Calculated properties

In the lab, IrAs3 (Im-3) shows a bulk modulus of 150 GPa (skutterudite). When skutterudite IrAs3 is calculated with MS2, the bulk modulus is 147 GPa.
We ran LDA on BaZnF4 (Cmc21) and found that its bulk modulus is 67 GPa.
As measured, Hf2SnC (P63/mmc) has a bulk modulus of 169 GPa (211 MAX phase, hexagonal, powder, 300 K, high-pressure energy-dispersive XRD in DAC). When Hf2SnC MAX phase is calculated with LDA, the bulk modulus is 158 GPa.
When Ag (Fm-3m) is measured, the bulk modulus is 103 GPa (fcc, polycrystal). When Ag is calculated with HSEsol, the bulk modulus is 109 GPa.